First-principles data

PBEsol gives ordered KNa₀.₅Li₀.₅S (space group P-4m2, no. 115) (remark: without LO-TO splitting) a highest zone-center phonon of 312 cm⁻¹.

PBEsol gives ZnHg2Te3 (space group I-4m2) (remark: without LO-TO splitting) a highest zone-center phonon of 171 cm⁻¹.

PET-OMAD-S (machine-learned potential) predicts that SnNi₃ (space group P6₃/mmc, no. 194) ((0001)-plane biaxial strain: +0.8%) (remark: without LO-TO splitting) has a highest zone-center phonon of 273 cm⁻¹.

HSE06 predicts that V7Cr (space group I4/mmm) (+3% biaxial strain in the (001) plane) (remark: without LO-TO splitting) has a highest zone-center phonon of 313 cm⁻¹.

SevenNet-0+D3(BJ) (machine-learned potential) gives NbLaSe₄ (space group P2/c, no. 13) (remark: without LO-TO splitting) a highest zone-center phonon of 259 cm⁻¹.

r2SCAN predicts that Cu₃MgPd₂ (space group P4/mmm, no. 123) (lattice parameters set to Pd₂AgCu₃ values) (remark: without LO-TO splitting) has a highest zone-center phonon of 278 cm⁻¹.

PBEsol predicts that ordered MgP₀.₅As₁.₅ (space group Cmc2₁, no. 36) (remark: without LO-TO splitting) has a highest zone-center phonon of 394 cm⁻¹.

SevenNet-l3i5 (machine-learned potential) gives DyKTe₂ (space group R-3m, no. 166) (remark: without LO-TO splitting) a highest zone-center phonon of 131 cm⁻¹.

MACE-MPA-0 (machine-learned potential) predicts that Al₃Zn₂NiY₃ (space group P-62m, no. 189) (remark: without LO-TO splitting) has a highest zone-center phonon of 272 cm⁻¹.

r2SCAN+D3(BJ)-ATM gives Zn₅MgO₆ (space group P-3m1, no. 164) (at a pressure of 12 GPa) (remark: without LO-TO splitting) a highest zone-center phonon of 664 cm⁻¹.

PBEsol gives CuAg₂Pt₃ (space group P-3m1, no. 164) (-1% uniaxial strain parallel to [11-20]) (remark: without LO-TO splitting) a highest zone-center phonon of 242 cm⁻¹.

PBEsol gives hexagonal LiO (space group P63/mmc) (-1.5% uniaxial strain along [11-20]) (remark: without LO-TO splitting) a highest zone-center phonon of 829 cm⁻¹. In the lab, unstrained LiO (P63/mmc) shows a highest zone-centre phonon of 788 cm⁻¹ (powder, Raman).

PBEsol gives PuCs₂Cl₆ (space group P-3m1, no. 164) ((11-20)-plane biaxial strain: +2.4%, cell clamped out of plane) (remark: without LO-TO splitting) a highest zone-center phonon of 285 cm⁻¹.

PET-OMAD-S (machine-learned potential) gives V₂ZrTa₂N₅ (space group P3m1, no. 156) (remark: without LO-TO splitting) a highest zone-center phonon of 642 cm⁻¹.

MACE-MPA-0 (machine-learned potential) gives PdSrP (space group I4₁md, no. 109) (ε = -1.5% along [100], all other strain components zero) (remark: without LO-TO splitting) a highest zone-center phonon of 257 cm⁻¹.

PET-OMAD-S (machine-learned potential) gives AlAg₂Sr₂ (space group Immm, no. 71) (remark: without LO-TO splitting) a highest zone-center phonon of 239 cm⁻¹.

PBEsol gives Co₂C (space group Pnnm, no. 58) ((001)-plane biaxial strain: -2.25%, cell clamped out of plane) (remark: without LO-TO splitting) a highest zone-center phonon of 764 cm⁻¹.

PBEsol gives ordered Zn₀.₅Cd₀.₅At₂ (space group P222₁, no. 17) (+1.8% shear deformation between [010] and [001]) (remark: without LO-TO splitting) a highest zone-center phonon of 171 cm⁻¹.

SevenNet-l3i5 (machine-learned potential) predicts that Sn₇C (space group Pm, no. 6) (+1.8% shear deformation between [001] and [010]) (remark: without LO-TO splitting) has a highest zone-center phonon of 387 cm⁻¹.

r2SCAN predicts that Lu₄Ba₃O₉ (space group R32, no. 155) ((0001)-plane biaxial strain: -1%) (remark: without LO-TO splitting) has a highest zone-center phonon of 703 cm⁻¹.

HSE06 predicts that La₂Si₂Te (space group R-3m, no. 166) (remark: without LO-TO splitting) has a highest zone-center phonon of 258 cm⁻¹.

PBEsol predicts that PtHfSi (space group F-43m, no. 216) (at a pressure of 7.5 GPa) (remark: without LO-TO splitting) has a highest zone-center phonon of 285 cm⁻¹.

PBEsol predicts that Sn2GeSi9 (space group P3m1) (-1.2% uniaxial strain along [0001]) (remark: without LO-TO splitting) has a highest zone-center phonon of 475 cm⁻¹.

BEEF-vdW gives Mo₃S₂Se₄ (space group P-3m1, no. 164) (remark: without LO-TO splitting) a highest zone-center phonon of 381 cm⁻¹.

PBEsol predicts that Ge₂Sn₄Se₅Te (space group P3m1, no. 156) ((11-20)-plane biaxial strain: -1.5%) (remark: without LO-TO splitting) has a highest zone-center phonon of 171 cm⁻¹.

PBEsol gives Sr2PtSe (space group P4/mmm) (remark: without LO-TO splitting) a highest zone-center phonon of 157 cm⁻¹.

SevenNet-l3i5+D3(BJ) (machine-learned potential) gives Al₂Ca₂Se₅ (space group P-3m1, no. 164) (remark: without LO-TO splitting) a highest zone-center phonon of 479 cm⁻¹.

HSE06 gives GaMnGe (space group P4/nmm, no. 129) (ε = -2.4% along [100], all other strain components zero) (remark: doubtful; without LO-TO splitting) a highest zone-center phonon of 249 cm⁻¹.

LDA gives CV₂ (space group P-3m1, no. 164) (remark: without LO-TO splitting) a highest zone-center phonon of 712 cm⁻¹.

HSE06 predicts that ScCuPtSn (space group F-43m) (remark: without LO-TO splitting) has a highest zone-center phonon of 227 cm⁻¹.

PBEsol predicts that CuSO₄ (space group I-4, no. 82) (lattice parameters set to AgSO₄ values) (remark: doubtful: the cells may be in different spin or electronic states, so their differences needn't come from the stated change; without LO-TO splitting) has a highest zone-center phonon of 1015 cm⁻¹. In experiments on unstrained CuSO4 (Pnma), the highest zone-centre phonon is 1195 cm⁻¹ (powder, Raman).

r2SCAN+D3(BJ)-ATM predicts that TaAlBa₂O₆ (space group Fm-3m, no. 225) (at a pressure of 4 GPa) (remark: without LO-TO splitting) has a highest zone-center phonon of 811 cm⁻¹.